{"compound": "strontium nickel iron oxide (Sr₂NiFeO₆)", "space_group": "Fm3̄m", "method": "r2SCAN", "atomic volume [Å³/atom]": 10.9}
{"compound": "potassium manganese titanium chloride (K₂MnTiCl₆)", "space_group": "Pmc2₁", "method": "r²SCAN+U+rVV10", "atomic volume [Å³/atom]": 25.4}
{"compound": "VO₂ (vanadium dioxide)", "space_group": "Pbcn", "system": "without spin polarization", "method": "r2SCAN", "atomic volume [Å³/atom]": 9.5, "measured": "VO2 (P21/c): volume 9.79 Å³/atom (diffraction)"}
{"compound": "Na₄EuSi₂Se₆", "space_group": "C2", "method": "PBE", "atomic volume [Å³/atom]": 25.9}
{"compound": "NiO₂ (nickel dioxide)", "space_group": "Pnnm", "system": "without spin polarization", "method": "r²SCAN+U", "atomic volume [Å³/atom]": 8.5}
{"compound": "FeCrO2(OH)2", "space_group": "P21/c", "method": "r2SCAN", "atomic volume [Å³/atom]": 7.9}
{"compound": "Ti₂B₂N", "space_group": "R3̄m", "method": "PBE", "atomic volume [Å³/atom]": 9.0}
{"compound": "TaS2", "space_group": "P63/mmc", "method": "PBE", "atomic volume [Å³/atom]": 22.6, "measured": "volume 19.18 Å³/atom (diffraction)"}
{"compound": "Y-Mn-Cu-Al compound YMn₄Cu₄Al₄", "space_group": "I4/mmm", "method": "r2SCAN", "atomic volume [Å³/atom]": 15.0}
{"compound": "Ba2La2Co4O11", "space_group": "Pmmm", "method": "r²SCAN+U", "atomic volume [Å³/atom]": 12.8}
{"compound": "K₂LiBO₃", "space_group": "C2", "method": "PBE", "atomic volume [Å³/atom]": 14.1, "measured": "volume 13.66 Å³/atom (diffraction)"}
{"compound": "sodium cobalt fluoride (Na₂Co₃F₁₂)", "space_group": "P1", "method": "r²SCAN+U", "atomic volume [Å³/atom]": 12.4}